First-principles data

1. tetragonal Ba₂HfO₆Pb [P4/mmm], +1.5% strain applied along the [100] axis: PBE (remark: doubtful: the gap is so narrow that the bands may be crossed or inverted) calculated smallest direct gap 0.463 eV
2. CaSrTi2O6 [P4/mmm]: SevenNet-0+D3(BJ) (machine-learned potential) formation energy -3.24 eV/atom
3. rhombohedral Li₂NbO₆Ta [R3], under biaxial strain of +2.25% in the (112̄0) plane: PET-OMAD-S (machine-learned potential) volume 10.8 Å³/atom
4. tetragonal Hf₂N₂O [I4/mmm]: PBE formation energy -2.37 eV/atom
5. monoclinic Na₆Sn₂Zn [C2/m], under biaxial strain of +1.2% in the (010) plane: PBEsol volume 28.1 Å³/atom; vs experiment: unstrained Na6Sn2Zn (C2/m): volume 28.26 Å³/atom (293 K, diffraction)
6. magnesite (CMgO₃): PBE lowest optical phonon at the zone centre (negative if imaginary) 202.8 cm⁻¹, mean electronic relative permittivity 2.740, long-wavelength refractive index (mean over directions) 1.655, birefringence (extraordinary less ordinary index) -0.194; vs experiment: refractive index 1.634 (calcite type, geometric mean of ordinary (twice) and extraordinary indices), size of the birefringence 0.202 (magnesite, single crystal, at 589 nm)
7. tetragonal Ba₂O₄Ti [I4/mmm]: revPBE calculated smallest direct gap 2.063 eV
8. monoclinic Ga₂In₃N₆Sc [Cm]: PET-OMat-S (machine-learned potential) lowest optical phonon at the zone centre (negative if imaginary) 87.02 cm⁻¹
9. orthorhombic F₄NaSc [Cmmm], under 1 GPa pressure: PBEsol calculated band gap 6.11 eV
10. face-centered cubic Pt: PET-OMAD-S (machine-learned potential) bulk modulus 264 GPa; vs experiment: bulk modulus 277 GPa (298 K)
11. orthorhombic Fe₃Ni₈Pt [Pmmm], under biaxial strain of +1.5% in the (100) plane: EAM (force field) volume 11.3 Å³/atom
12. fluorite-type BaCl₂, -0.75% strain applied along the [001] axis: PBE density 3.465 g/cm³, mean distance to the nearest neighbour 3.188 Å, shortest distance from Cl to its first shell of neighbours 3.188 Å, longest distance from Cl to its first shell of neighbours 3.188 Å, mean transverse strain 0.198 %; vs experiment: unstrained BaCl2 (Pnma): density 3.9 g/cm³ (given as relative density)